Calculated properties

r2SCAN+rVV10 predicts that scheelite-type MoBaO4 in I41/a has a bulk modulus of 68 GPa. Experimentally, MoBaO4 (I41/a) has a bulk modulus of 56 GPa (scheelite, high-pressure synchrotron powder X-ray diffraction).
r²SCAN predicts that PtFeSb4 in P2/m has a calculated band gap of 0.00 eV.
r2SCAN+U predicts that TiFeBiSrO6 in R3 has a density of 6.65 g/cm³ and an energy above competing phases of 21 meV/atom.
r²SCAN predicts that Y2Ir5B4 in Fmmm has a calculated band gap of 0.00 eV.
HSE06 gives Pb4SnTeS4 in R3m a calculated least direct gap of 0.71 eV and a calculated band gap with spin-orbit coupling of 0.24 eV.
r2SCAN+rVV10 predicts that Cs6OBr4 in R-3c has a shear modulus of 8 GPa and a Young's modulus of 19 GPa.
r²SCAN gives the NbTa4C4(001) surface in I4/m an adsorption energy of H by r2SCAN of -0.50 eV, an adsorption energy of N by r2SCAN of -2.36 eV and an adsorption energy of H less that of N by r2SCAN of 1.867 eV.
r²SCAN predicts that Ni3Sr in P63/mmc has a formation energy of -0.01 eV per atom.
HSE06 gives ZrTl2Te3 in P21/m a calculated least direct gap of 0.50 eV and a calculated band gap with spin-orbit coupling of 0.31 eV.
r²SCAN gives AlCo2Nd2 in Immm a volume of 20.5 Å³ per atom.
r²SCAN predicts that cubic ZrN (ISPIN = 1) has a formation energy of -1.94 eV per atom. Experiment gives ZrN (cubic, Fm-3m) a formation enthalpy of -366 kJ/mol.
r²SCAN gives ReTiSi in P-62m a density of 10.17 g/cm³, an energy above competing phases of -222 meV/atom, a cohesive energy of 6.42 eV/atom and a states at Fermi level of 0.21 per eV per atom.
r²SCAN gives a neutral Al vacancy in Y2Ag5Al5 in Pmmm (Al-rich) a formation energy of 1.36 eV.
HSE06 predicts that Zn2GeSiN4 in P21 has a magnetic moment of 0.00 μB per atom.
r2SCAN+rVV10 predicts that 3R-NbS2 in R3m has a density of 4.40 g/cm³ and an energy above competing phases of 0 meV/atom. As measured, it has a density of 4.4 g/cm³ (rhombohedral, 298 K).
r²SCAN gives NiPrSb2 in P4/nmm (remark: 4f moments left out) a magnetic moment of 0.00 μB per atom.
r²SCAN gives Zn2Zr4S in C2/m a formation energy of -0.69 eV per atom.
r²SCAN gives Lu24CaSr11O48 in Imm2 a density of 8.42 g/cm³, an energy above competing phases of 35 meV/atom and a cohesive energy of 6.72 eV/atom.
r²SCAN gives AlNi3Li2O6 in C2 a density of 5.10 g/cm³, an energy above competing phases of 8 meV/atom and a cohesive energy of 5.04 eV/atom.
RPBE gives the (021) surface of CaHf3N4 in Cmmm (remark: on (021), with the saddle 0.24 eV below the gas) a barrier to splitting gaseous H2O in RPBE of 0.00 eV.
LDA predicts that GaY3N2 in P63/mmc has a shear modulus of 71 GPa and a Young's modulus of 178 GPa.
band alignment in G0W0 (on r2SCAN's bands) predicts that the Ca4DyO10B3(010) surface in Cm (remark: from the mean of two faces 0.7 eV apart; a learned potential puts a cut that couldn't be used 0.32 J/m² lower; 4f levels left out) has an ionisation energy by G0W0 at the most stable face of 7.90 eV and an electron affinity by G0W0 at the most stable face of 0.47 eV.
r²SCAN gives B2 PtSc in Pm-3m a mean energy of a set of vacancies of 0.94 eV.
PBEsol predicts that UIrGa5 in P4/mmm has a largest atomic moment of 1.63 μB, a magnetisation of 0.00 T, a size of the spin polarisation at Fermi level of 0.00 % and a lead of parallel spins over the best other order of -75 meV per magnetic atom.
r2SCAN+U predicts that VO in Pmmn has a magnetic moment of 0.00 μB per atom.
r²SCAN gives AlSiTe in R-3m a binding energy of a hydrogen-like donor of 227.0 meV, an orbital radius of a hydrogen-like donor of 3.56 Å and a static permittivity that screens a point charge of 8.8.
r²SCAN predicts that the CrAs(20-21) surface in P63/mmc has a work function of 4.78 eV.
r²SCAN gives the (001) surface of Nb4GaB in P4/mcc a surface energy of 2.57 J/m².
HSE06 gives ordered GaSe0.5S0.5 in P-3m1 a calculated band gap of 2.15 eV.
an optimally tuned hybrid (PBE-based) gives CuGeAsS in Pmn21 a tuned share of exact exchange at short range of 24.2 % and a spread of the Wannier function that it's tuned on of 0.97 Å².
r2SCAN+rVV10 predicts that K2Si in R-3m has a bulk modulus of 13 GPa.
r2SCAN+rVV10 gives Pd5Co3 in P4/mmm a bulk modulus of 194 GPa.